Computed values

Q: What does DFT (PBEsol) give for PbZnSe2 [R-3m, rhombohedral]?
A: The ρ_calc is 7.786 g/cc, the mean NN distance is 2.767 Å, the length of lattice vector a is 3.986 Å, the lattice constant c is 20.02 Å and the average nearest-neighbor distance at the 6-coordinate Se site is 2.852 Å.

Task: estimate the DFT (PBE) result for Co2VSi [Fm-3m].
Answer: ρ_calc 7.171 g/cc, mean NN distance 2.456 Å, length of lattice vector a 5.671 Å and average nearest-neighbor distance at the 8-coordinate V site 2.456 Å
Experiment gives Co2VSi (Fm-3m) a = 5.659 Å.

Task: estimate the DFT (PBE) result for zinc-blende InSb (ε_[001] = +1%, uniaxial).
Answer: ρ_calc 5.427 g/cc, mean NN distance 2.865 Å, minimum distance from Sb to its nearest neighbors 2.865 Å, maximum first-shell Sb–neighbour separation r_max 2.865 Å and mean transverse normal strain -0.342 %
Experimentally, unstrained InSb (F-43m) has a density of 5.775 g/cm³ (298 K).

Q: What does DFT (r2SCAN) give for LuGa2AlS6 [R3, rhombohedral]?
A: The ρ_calc is 4.539 g/cc, the mean NN distance is 2.378 Å, the length of lattice vector a is 6.285 Å, the lattice constant c is 17.13 Å and the average nearest-neighbor distance at the 4-coordinate S site is 2.533 Å.

Q: What does DFT (r2SCAN) give for Ga2AlSb3 [P3m1, trigonal]?
A: The ρ_calc is 5.067 g/cc, the mean NN distance is 2.658 Å, the length of lattice vector a is 4.349 Å, the lattice constant c is 21.28 Å and the average nearest-neighbor distance at the 4-coordinate Sb site is 2.662 Å.

Task: estimate the DFT (PBEsol) result for InAl4Sb5 [Cm, monoclinic].
Answer: ρ_calc 4.591 g/cc, mean NN distance 2.674 Å, length of lattice vector a 14.58 Å, b lattice parameter 4.400 Å, lattice constant c 10.77 Å and β angle of the conventional unit cell 119.5 deg

Q: What does DFT (PBEsol) give for SnGePb3 [R3m, rhombohedral]?
A: The ρ_calc is 7.495 g/cc, the mean NN distance is 2.795 Å, the length of lattice vector a is 4.645 Å, the lattice constant c is 57.82 Å and the average nearest-neighbor distance at the 4-coordinate Pb site is 2.894 Å.

Task: estimate the DFT (PBE) result for CoFePtNi [Pmmm, orthorhombic].
Answer: ρ_calc 12.29 g/cc, mean NN distance 2.580 Å, length of lattice vector a 3.640 Å, b lattice parameter 3.656 Å, lattice constant c 3.741 Å and average nearest-neighbor distance at the 12-coordinate Co site 2.602 Å

Q: What does DFT (PBEsol) give for Mn3SO6 [R3]?
A: The ρ_calc is 4.925 g/cc, the mean NN distance is 1.804 Å, the length of lattice vector a is 5.101 Å, the lattice constant c is 13.15 Å and the average nearest-neighbor distance at the 6-coordinate S site is 1.711 Å.

Task: estimate the DFT (PBE) result for HfMo3N4 [Cmmm, orthorhombic].
Answer: ρ_calc 10.27 g/cc, mean NN distance 2.186 Å, length of lattice vector a 6.125 Å, b lattice parameter 8.756 Å, lattice constant c 3.149 Å and average nearest-neighbor distance at the 6-coordinate Mo site 2.193 Å

Task: estimate the DFT (PBE) result for Sc4In3N7 [R3m, rhombohedral].
Answer: ρ_calc 6.064 g/cc, mean NN distance 2.287 Å, length of lattice vector a 3.265 Å and lattice constant c 55.40 Å

Q: What does DFT (PBEsol) give for Li4CoZnIn2 [R3m]?
A: The ρ_calc is 5.214 g/cc, the mean NN distance is 2.639 Å, the length of lattice vector a is 4.401 Å, the lattice constant c is 21.75 Å and the average nearest-neighbor distance at the 14-coordinate Zn site is 2.907 Å.

Q: What does DFT (PBEsol) give for InVO4 [P-421m, tetragonal]?
A: The ρ_calc is 5.630 g/cc, the mean NN distance is 1.867 Å, the length of lattice vector a is 4.818 Å, the lattice constant c is 5.838 Å and the average nearest-neighbor distance at the 4-coordinate In site is 2.042 Å.
In the lab, InVO4 (phase not stated) shows a density of 4.61 g/cm³ (crystalline phase).

Q: What does DFT (PBEsol) give for TiVAl2 [P4/mmm]?
A: The ρ_calc is 4.293 g/cc, the mean NN distance is 2.708 Å, the length of lattice vector a is 3.830 Å, the lattice constant c is 4.028 Å and the average nearest-neighbor distance at the 12-coordinate Al site is 2.756 Å.

Task: estimate the DFT (PBEsol) result for LiAuRe2O8 [I-4, tetragonal].
Answer: ρ_calc 7.412 g/cc, mean NN distance 1.842 Å, length of lattice vector a 5.403 Å, lattice constant c 10.81 Å and average nearest-neighbor distance at the 8-coordinate Li site 2.486 Å

Q: What does PBE+D3(BJ) give for Ti5S2Se8 [P-3m1, trigonal]?
A: The ρ_calc is 5.191 g/cc, the mean NN distance is 2.505 Å, the length of lattice vector a is 3.456 Å, the lattice constant c is 28.91 Å and the average nearest-neighbor distance at the 6-coordinate Ti site is 2.515 Å.